Calculated properties

With PBEsol+DMFT, we obtain for C1 N2 Nb1 Ta2 [Cm] a largest lasting moment of a d shell in the paramagnet of 0.028 μB, a largest instantaneous moment of a d shell of 1.604 μB and a mass enhancement of the quasiparticles of 1.032.
With vdW-DF-C09, we obtain for Br4 Cu2 Li1 Tl1 [I222] a hole mass (harmonic mean over directions) of 1.000 m_e.
Calculations on Cu1 Hf1 Rh1 Si2 [I-4m2] with HSE06 yield a density of states within about 0.2 eV of the Fermi level of 0.296 states/eV per atom.
Calculations on Cs2TiF4Cl2 [C2/m] (at 3 GPa) with BEEF-vdW yield a volume of 22.0 Å³/atom.
Calculations on Cs3 F1 O4 S1 [P-43m] with SevenNet-0 (machine-learned potential) (remark: without LO-TO splitting) yield a highest zone-center phonon of 993 cm-1.
Calculations on Cd4 Se5 Sn1 [Imm2] with PBEsol yield a hole mass (harmonic mean over directions) of 2.169 m_e.
Calculations on Cd1 Hg1 S1 Se1 [R3m] with HLE16 yield an electron effective mass of 0.13 m_e.
Calculations on Br4 I2 K2 Te1 [I4/m] with PBEsol yield an elastic constant C13 of 9.95 GPa, an elastic constant C33 of 23.94 GPa, an elastic constant C44 of 6.36 GPa, a Poisson's ratio (Hill average) of 0.298, a longitudinal speed of sound in a polycrystal of 2.137 km/s and a transverse speed of sound in a polycrystal of 1.147 km/s.
With r2SCAN, we obtain for Hg2 S3 Te1 Zn2 [P3m1] a lowest optical phonon at the zone centre (negative if imaginary) of 16.34 cm⁻¹.
Calculations on Mg2C3 [C2/m] with PBEsol (remark: without LO-TO splitting) yield a highest zone-center phonon of 1718 cm-1.
With revM06, we obtain for hexagonal InN (+1.8% shear strain between [1-100] and [11-20]) a calculated band gap of 2.22 eV. As measured, unstrained InN (P63mc) has a band gap of 0.7 eV (photoluminescence).
With r2SCAN, we obtain for TaRuCu [I4mm] a formation energy of -0.20 eV/atom.
With r2SCAN, we obtain for Cu2ZnHfS4 [I-42m] (+0.8% biaxial strain in the (001) plane) a volume of 19.8 Å³/atom.
Calculations on O2 Sn1 [P1] with HSE06 yield a volume of 27.8 Å³/atom. Experiment gives O2 Sn1 (P42/mnm) a volume of 11.91 Å³/atom (diffraction).
Calculations on F8 Hf1 Sn2 [C2/m] with PET-MAD-S 1.6 (machine-learned potential) (remark: doubtful: it includes the strain energy of another functional's geometry) yield a formation energy of -3.14 eV/atom.
With HSEsol, we obtain for Ge3 Ni2 Pt1 [P4/mmm] a density of states within about 0.2 eV of the Fermi level of 0.283 states/eV per atom, a shear modulus (Hill average) of 10.81 GPa, a Young's modulus (Hill average) of 31.74 GPa, an elastic constant C11 of 192.0 GPa, an elastic constant C12 of 141.4 GPa and an elastic constant C13 of 156.3 GPa.
Calculations on IrSF [P3m1] (at 6 GPa) with optPBE-vdW yield a volume of 14.7 Å³/atom.
Calculations on Al1 As3 In4 N2 [R3m] (on the lattice of Ga4AlN2As3) with PBEsol yield a lowest optical phonon at the zone centre (negative if imaginary) of -48.18 cm⁻¹.
With PBEsol, we obtain for In1 S1 Tl1 [Cmcm] (-2.4% biaxial strain in the (001) plane) a lowest optical phonon at the zone centre (negative if imaginary) of 31.31 cm⁻¹.
Calculations on Br1 I1 S2 Sc2 [Pmm2] with r2SCAN+D3(BJ) yield a calculated band gap of 2.05 eV.
Calculations on Cu2TlGaSe4 [I-42m] with LDA yield a shear modulus (Hill average) of 24.52 GPa, a Young's modulus (Hill average) of 65.68 GPa, an elastic constant C11 of 88.37 GPa, an elastic constant C12 of 57.66 GPa, an elastic constant C13 of 58.69 GPa and an elastic constant C33 of 86.56 GPa.
With PBEsol, we obtain for Pd1 Pt1 Ti6 [Pm-3] (+2.25% biaxial strain in the (110) plane, other dimensions held) a density of states within about 0.2 eV of the Fermi level of 1.336 states/eV per atom, an energy relative to the unstrained cell of 16.50 meV/atom and a mean in-plane stress, positive in tension of 7.119 GPa.
With r2SCAN, we obtain for Ag1 Cs1 I2 [P4/nmm] a hole mass (harmonic mean over directions) of 0.673 m_e.
Calculations on Sc2InAlN4 [Pm] with RPA@r2SCAN yield a formation energy of -1.24 eV/atom.